Simulation summary

Crystal	Space group	Functional	Atomic volume [Å³ per atom]	experiment
ZrSrO2	R3m	MACE-MPA-0 (machine-learned potential)	18.1	-
layered RhLiO2	-	GGA-PBEsol	9.3	-
Al3GaP4	Pm	SCAN	20.4	-
GaAl4As5	Imm2	SevenNet-0 (machine-learned potential)	23.6	-
SiGe5N8	Pm	GGA-PBEsol	12.0	-
B1 barium telluride	-	SevenNet-l3i5 (machine-learned potential)	43.9	volume 42.62 Å³/atom (diffraction)
CaC2 (calcium carbide)	Cmcm	GGA-PBE	13.1	CaC2 (P-1): volume 16.32 Å³/atom (diffraction)
K4HgP2	R-3m	PET-MAD-S 1.6 (machine-learned potential)	35.5	volume 35.78 Å³/atom (diffraction)
In2Ga2AlAs5	Cm	GGA-PBEsol	24.9	-
Ni3Pd3FeV	P-4m2	MACE-MPA-0 (machine-learned potential)	13.1	-
Be3Cd2Mg3S8	Cmm2	r²SCAN	19.9	-
γ-alane	-	PET-OMAD-S (machine-learned potential)	9.5	volume 9.52 Å³/atom (293 K, diffraction)
Y2In3Sc3N8	Pm	GGA-PBEsol	12.5	-
Ga2Se3	P6122	CHGNet 0.3.0+D3(BJ) (machine-learned potential)	24.1	Ga2Se3 (Cc): volume 24.56 Å³/atom (diffraction)
AlSe (aluminum monoselenide)	C2/m	rev-vdW-DF2	25.7	-
SnGeSi2O8	Immm	GGA-PBE	9.6	-
NbTiC2	R-3m	GGA-PBEsol	10.5	-
InGaB6N4P4	Cm	PET-OMAD-S (machine-learned potential)	11.6	-
CoHfB	P-62m	SevenNet-0 (machine-learned potential)	11.8	-
Cs6YSc2As3Se3	P-62m	PET-OMAD-S (machine-learned potential)	41.1	-
NiH (nickel hydride)	Fm-3m	GGA-PBEsol	6.2	-
TiSi (titanium monosilicide)	Cmmm	GGA-PBE	14.6	-
SnHf3Se8	P-3m1	PBE+D3(BJ)	24.8	-
Pt2YSi2	P4/nmm	GGA-PBE	17.5	-
HfMoO5	Pm	MACE-MPA-0 (machine-learned potential)	14.6	-
Sn3S5Se	Cm	PBE+D3(BJ)	23.1	-
W2CO	P3m1	PET-OMAD-S (machine-learned potential)	11.8	-
ZnZrO3 (zinc zirconate)	C2/m	MACE-MPA-0+D3(BJ) (machine-learned potential)	13.6	-
PdSbTe	P213	GGA-PBEsol	23.2	volume 23.27 Å³/atom (diffraction)
HfSi2N4	I-42d	PET-OMat-S (machine-learned potential)	10.6	-
GaInS3	C2/m	PET-OMAD-S (machine-learned potential)	21.5	-
MoSnSi	P3212	GGA-PBEsol	16.2	-